DFT results

1. MnFe3Ni4 (P2/m), +1.5% biaxial strain in the (001) plane, other dimensions held: AM05 total magnetic moment per atom 1.53 μB/atom
2. Mg4FeAlO7 (P6_3/mmc, no. 194): PBE+U total magnetic moment per atom 0.39 μB/atom
3. VSiO4 (I4_1md, no. 109): PBEsol total magnetic moment per atom 0.17 μB/atom
4. FeSeO3F (P2_1/c, no. 14): r2SCAN total magnetic moment per atom 0.00 μB/atom
5. Sc2MnS4 (Fd-3m), -1.6% uniaxial strain along [001]: PBE total magnetic moment per atom 0.71 μB/atom
6. antiperovskite Fe3RhN, under biaxial strain of -0.5% in the (001) plane: r2SCAN total magnetic moment per atom 1.92 μB/atom [measured: unstrained Fe3RhN (Pm-3m): saturation moment per atom = 1.66 μB (powder, saturation magnetisation)]
7. ZrTiCu2 (Cm), +1% uniaxial strain along [001], other dimensions held: PBEsol total magnetic moment per atom 0.03 μB/atom
8. Mn2PI (P3m1, no. 156): LDA (remark: not the ground state) total magnetic moment per atom 2.15 μB/atom